Crystal; Space group; Case; Theory; Remark; Magnetic moment per atom [μ_B/atom]; measured
V₂WTiO₈; No. 6; -; DFT (PBEsol); -; 0.27; -
ScFeS₃; No. 221; -; DFT (PBEsol); doubtful; 0.51; -
Fe₇CoPdNi₅; No. 99; under biaxial strain of -1% in the (001) plane; DFT (PBEsol); -; 1.62; -
Cr₂OSCl₂; No. 25; -; DFT-LDA; -; 1.00; -
CaMnSb₂; No. 139; at p = 8 GPa; PBE0; -; 0.00; -
LaNdH₆; No. 166; -; r2SCAN meta-GGA; -; 0.38; -
ZnCr₂S₄; No. 227; lattice parameters set to CdCr₂S₄ values; PW91; -; 0.86; unstrained ZnCr2S4 (Fd-3m): saturation moment per atom 0.8571 μB (single crystal, in a saturating field, 1.5 K, pulsed-field magnetisation)
rocksalt MnS; -; -; r2SCAN meta-GGA; not the ground state; 2.49; -
NiGeC; F-43m; on the lattice of NiSiC; BLYP; -; 0.00; -
Mn₃Fe₂RuAs₃; No. 38; -; DFT (PBE); -; 1.41; -
MoHf₂C₃; No. 186; -; DFT (PBE); -; 0.08; -
Cd₂Fe₂Ta₂O₉; No. 165; -; r2SCAN meta-GGA; -; 0.53; -
cubic Heusler Ni₂MnGa; -; [111] axis strained uniaxially by -0.75%; DFT (PBE); -; 1.01; unstrained Ni2MnGa (Fm-3m): saturation moment per atom 1.04 μB
MnCoPtNi; Pmmm; -; DFT (PBE); -; 1.41; -
Eu2OsGa6Al2; P4/mmm; -; PBE+U; -; 0.00; -
KMnS₂; No. 15; -; HSEsol; -; 0.50; -
MnWP₂O₈; No. 11; -; PBE+U; -; 0.25; -
HfZrVN3; Imm2; +2% biaxial strain in the (001) plane; DFT (PBE); -; 0.24; -
HfTaTi₂O₈; No. 115; -; DFT (PBE); -; 0.08; -
Gd2V2MoCr4; P21/c; -; PBE+U; -; 1.12; -
MnPO₄; No. 63; under biaxial strain of -1% in the (001) plane; DFT (PBE); -; 0.67; -
TiVO₃; No. 148; -; DFT (PBE); -; 0.00; -
Co₃Pt₂Cu₃; No. 99; -; AM05; -; 0.75; -
Co; No. 217; -; DFT (PBE); -; 1.71; Co (phase not stated): saturation moment per atom 1.72 μB (saturation, low temperature)
K₂AgFeF₆; No. 225; +2% [111] uniaxial strain, lateral dimensions fixed; PBE+U; not the ground state; 0.50; -
Co₆Pd; No. 12; -; r2SCAN+rVV10; -; 1.63; -
perovskite RbMnF₃; -; -4.5% biaxial (001) strain at constant perpendicular cell length; DFT (PBEsol); -; 0.00; -
Ca₂TiMnO₆; No. 123; -; r2SCAN meta-GGA; not the ground state; 0.30; -
FeCoPtNi; Pmmm; -; r2SCAN meta-GGA; -; 1.53; Fe0.25Co0.25Ni0.25Pt0.25 (alloy, Fm-3m): saturation moment per atom 1.456 μB (50 K, isothermal magnetization curve)
Cr₄AlS₈; No. 216; lattice parameters set to Mo₄AlS₈ values; WC; -; 0.72; -
Ni₄TiSnO₈; No. 216; -; DFT-LDA; not the ground state; 0.57; -
Fe₃Al₃S₄O₄; No. 160; -; DFT (PBEsol); -; 0.73; -